## fcc iridium, P = 10 GPa
MEAM (force field) results
volume: 14 Å³/atom
expt.: Ir (Fm-3m) at ambient pressure: volume = 14.15 Å³/atom (diffraction)

## β-silicon carbide
MS2 results
volume: 10 Å³/atom
expt.: volume = 10.35 Å³/atom (diffraction)

## HfSiC<sub>2</sub> (space group P-4m2), biaxially strained by -2% in the (001) plane
DFT (PBE) results
volume: 13 Å³/atom

## α-lithia
DFT (PBEsol) results
volume: 8 Å³/atom
expt.: volume = 8.23 Å³/atom (diffraction)

## RuCu (space group P-6m2)
DFT (r2SCAN) results
volume: 13 Å³/atom

## InSbNAs (space group P3m1)
DFT (r2SCAN) results
volume: 23 Å³/atom

## IrAl<sub>2</sub> (space group P4/mmm)
DFT (PBE) results
volume: 17 Å³/atom

## antifluorite potassium telluride, ε_[001] = +2%, uniaxial
DFT (r2SCAN) results
volume: 46 Å³/atom
expt.: unstrained K2Te (Fm-3m): volume = 46.50 Å³/atom (diffraction)